alpha-quartz GeO2 (P3221), (0001) surface, 9.5 Å film | r2SCAN meta-GGA | electron affinity 4.4 eV
TiSnS$_{4}$ (P2/m), freestanding sheet, 2-layer-thick film | r2SCAN meta-GGA | electron affinity 6.5 eV
ordered W$_{0.5}$Mo$_{0.5}$O$_{3}$ (Pmc2$_{1}$), freestanding sheet, 3-layer-thick film | RPBE (remark: doubtful) | electron affinity 8.4 eV
MgSiAs$_{2}$ (magnesium silicon arsenide), (11-20)-oriented film, ca. 10 Å thick, in the ordered crystal's own setting, outermost As sites occupied by Sb | DFT (PBE) | electron affinity 4.2 eV
ordered Hg$_{0.5}$Cd$_{0.5}$Se, (11-20)-oriented film, thickness ≈ 9 Å, S substituted for the outermost Se | HSE03 | electron affinity 4.4 eV
wurtzite aluminum nitride (P6$_{3}$mc), (11-20) facet, 7.8-Å-thick slab | AM05 | electron affinity 2.8 eV [expt.: AlN (P63mc): electron affinity 1.9 eV]
4H-tin(IV) sulfide, freestanding sheet, 4-layer-thick film | PBE+D3(BJ) (remark: doubtful) | electron affinity 5.3 eV [expt.: SnS2 (P-3m1): electron affinity 4.2 eV]
BiSb$_{3}$S$_{3}$Te$_{3}$ (Cm), freestanding sheet, layer number N = 1 | PBE+D3(BJ) (remark: doubtful) | electron affinity 4.9 eV
SnSeS, (110)-oriented film, roughly 8 Å in thickness, corresponding to a {100} face of the cubic parent | HSE06@PBE | electron affinity 4.9 eV
rock-salt lead(II) telluride, (001) facet, 12.9-Å-thick slab | WC (remark: doubtful: the k-points may have missed a band edge, or a crossing of bands) | electron affinity 3.6 eV [expt.: PbTe (cubic, Fm-3m): electron affinity 4.6 eV (298 K)]
chalcopyrite AgAlS2 (I-42d), (110) surface, 9.9 Å film | r2SCAN meta-GGA | electron affinity 3.8 eV
In2Ga2AlAs5 (Imm2), (100) surface, 8.2 Å film | DFT (PBE) | electron affinity 3.8 eV
CaZrS$_{3}$ (calcium zirconium sulfide) (Pnma), (010) facet, 7.4-Å-thick slab | DFT-LDA | electron affinity 4.4 eV
ordered AlTe$_{0.5}$Se$_{0.5}$, freestanding sheet | WC (remark: doubtful) | electron affinity 3.5 eV
SnSe$_{2}$ (tin(IV) selenide) (I-42d), (110) facet, 10.2-Å-thick slab | HSE06@PBE | electron affinity 4.5 eV [expt.: SnSe2 (P-3m1): electron affinity 5.18 eV (n-type)]
ordered Ga$_{0.5}$Al$_{1.5}$S$_{3}$ (Cm), (010) facet, 5.4-Å-thick slab | r2SCAN meta-GGA | electron affinity 4.0 eV
rock-salt SnSe (Fm-3m), (001) surface, 9.0 Å film | DFT (PBE) | electron affinity 3.7 eV [expt.: SnSe (orthorhombic (GeS-type, Pnma)): electron affinity 4.03 eV ((100) face, photoemission plus optical absorption)]
LuScPt$_{2}$Bi$_{2}$ (R3m), (11-20) facet, 4.7-Å-thick slab | DFT (PBE) | electron affinity 3.6 eV
InCl (indium(I) chloride), (001)-oriented film, around 9 Å in thickness | r2SCAN meta-GGA | electron affinity 3.3 eV
zinc-blende gallium antimonide (F-43m), (110) facet, 11.0-Å-thick slab | HSE06 hybrid DFT | electron affinity 3.9 eV [expt.: electron affinity 4.06 eV (single crystal, (110) face, photoelectric threshold minus gap)]
antifluorite potassium monoxide, (110) facet, 9.0-Å-thick slab | DFT (PBEsol) | electron affinity 1.3 eV
orthorhombic silver aluminum oxide, (010) facet, 3.4-Å-thick slab | r2SCAN meta-GGA | electron affinity 4.4 eV
BiSbSeTe$_{2}$, V$_{Te}^{×}$ (next to 2 Bi and 1 Sb) in a sheet, 20-site supercell | HSE06 hybrid DFT (remark: doubtful) | electron affinity 4.3 eV
CoCl$_{2}$ (cobalt dichloride), Li$_{Co}$ in a sheet, doped with 14.3% lithium | r2SCAN meta-GGA | electron affinity 6.8 eV
W2MoTe3SSe2, sheet | DFT (PBEsol) (remark: doubtful) | electron affinity 3.4 eV
ordered Ga$_{0.5}$Al$_{0.5}$N, (11-20)-oriented film, thickness ≈ 8 Å, In substituted for the outermost Ga | r2SCAN meta-GGA | electron affinity 3.6 eV
cubic zirconium oxysulfide, (001) facet, 11.4-Å-thick slab | RPBE | electron affinity 2.8 eV
MgZn$_{3}$S$_{2}$Se$_{2}$ (P3m1), (11-20) facet, 6.0-Å-thick slab | r2SCAN meta-GGA | electron affinity 3.3 eV
GaBN$_{2}$ (R3m), (11-20) facet, 4.3-Å-thick slab | HSE06@PBE | electron affinity 3.9 eV
ordered SnS$_{1.5}$Se$_{0.5}$ (Cm), freestanding sheet, layer number N = 1 | PBE+D3 (remark: doubtful) | electron affinity 5.1 eV
tetragonal strontium titanium oxide (I4/mcm), (100) facet, 5.6-Å-thick slab | DFT (PBE) | electron affinity 2.3 eV [expt.: SrTiO3 (Pm-3m): electron affinity 3.9 eV]
diamond-cubic germanium (Fd-3m), (110) facet, H-capped slab of thickness 8.1 Å | DFT (PBE) | electron affinity 3.7 eV